crystal	symmetry	case	theory	remark	result	measured
CsRbH4P2O8	Pm	-	revPBE	-	calculated E_gap 5.26 eV	-
face-centered cubic Ag	-	(001)-oriented surface, d_slab = 12.0 Å	r²SCAN	-	work function Φ 4.21 eV	work function = 4.64 eV (fcc, single crystal, (001) face)
NbSe2	P63/mmc	-	LDA	doubtful: it includes the strain energy of another functional's geometry	formation energy -0.88 eV atom⁻¹	-
r-BN	-	2D form, layer count 4	HSE06	-	calculated lowest direct bandgap 5.632 eV	BN (hexagonal (layered), P63/mmc): smallest direct gap = 6.42 eV (film, 300 K, photocurrent excitation spectroscopy)
Al2PAs	P3m1	neutral arsenic vacancy, 36-atom supercell	PBE	-	average displacement of first-nearest-neighbor atoms away from the defect site -0.143 Å; maximum host-atom displacement 0.573 Å	-
GeSi2N4	P21/m	(010) surface, 4.4 Å film	HSE06@PBE	-	electron affinity (EA) 4.86 eV	-
HfZr2Se6	P-3m1	bismuth dopant on a zirconium site, sublattice concentration 1/8	PBE+D3(BJ)	-	energy of substitution 4.07 eV	-
ScVGe2	Pmn2_1	(100)-oriented surface, d_slab = 3.7 Å	LDA	-	work function Φ 4.17 eV	-
Ta3NbC3Si	Immm	neutral C vacancy (next to 2 Nb and 4 Ta), 32-atom cell	r²SCAN	-	average displacement of first-nearest-neighbor atoms away from the defect site 0.039 Å; maximum host-atom displacement 0.118 Å	-
TiNiSi4	R-3m	(11-20)-oriented surface, d_slab = 9.1 Å	PBEsol	-	electronic density of states near the Fermi level (within about 0.2 eV) 0.424 states/eV per atom	-
ScN	-	(001)-oriented slab, approx. thickness 9 Å, In instead of the outermost Sc	PBE	-	ionisation energy 3.96 eV	-
CaMnAsBi	I-4m2	iron dopant on a manganese site, +3% biaxial strain in the (001) plane (indexed on the ordered cell), 1 in 10	LDA	doubtful: the moment doesn't fit the electron count, so bands are partly filled on this k-mesh	total magnetic moment per cell 0.539 μB; largest atomic spin magnetic moment 3.546 μB	-
VMnSi4	C2/m	(100)-oriented surface, d_slab = 15.1 Å	PBEsol	doubtful	work function Φ 4.94 eV	-
Si2GeSn	P3m1	aluminum dopant on a silicon site (next to 1 Si and 3 Sn), sublattice concentration 1/18	HSE06	doubtful	total magnetic moment per cell 2.995 μB	-
C	Fmmm	2D form, layer count 2	rVV10	doubtful	work function Φ 4.27 eV	C (graphene, P63/mmc): work function = 4.34 eV (monolayer, film)
YSc2AlN4	Cm	(010)-oriented surface, d_slab = 7.9 Å	PBEsol	-	surface energy γ 2.64 J/m2	-
SrCa2F6	I4/mmm	(100)-oriented surface, d_slab = 7.8 Å	LDA	-	ionisation energy 7.07 eV	-
hexagonal LaCl3	P63/m	neutral La vacancy, 24-atom cell, La-rich	r²SCAN	-	energy of formation 14.16 eV	-
NiIrGe	P4/nmm	cobalt dopant on a nickel site, with 25% cobalt	PBE	-	spin polarization ratio near the Fermi energy -18.35 %; total magnetic moment per cell 2.03 μB; largest atomic spin magnetic moment 1.208 μB	-
ilmenite NaNbO3	-	(10-11)-oriented surface, d_slab = 17.7 Å	HSE06@PBE	-	ionisation energy 7.71 eV	-
TaW2Si6	C2/m	-	AM05	-	electronic density of states near the Fermi level (within about 0.4 eV) 0.224 states/eV per atom	-
YNiAl	P-62m	neutral nickel antisite on the aluminum site, 27-atom supercell	PBEsol	-	average displacement of first-nearest-neighbor atoms away from the defect site -0.021 Å; maximum host-atom displacement 0.086 Å	-
VPtSi	F-43m	(110)-oriented surface, d_slab = 8.2 Å	PBEsol	-	electronic density of states near the Fermi level (within about 0.2 eV) 0.813 states/eV per atom; spin polarization ratio near the Fermi energy 31.02 %; largest atomic spin magnetic moment 1.668 μB	-
InAlO3	R32	neutral aluminum vacancy, 40-atom host supercell, chemical potentials taken from the elemental phases	SevenNet-0 (machine-learned potential)	-	energy of formation 10.86 eV	-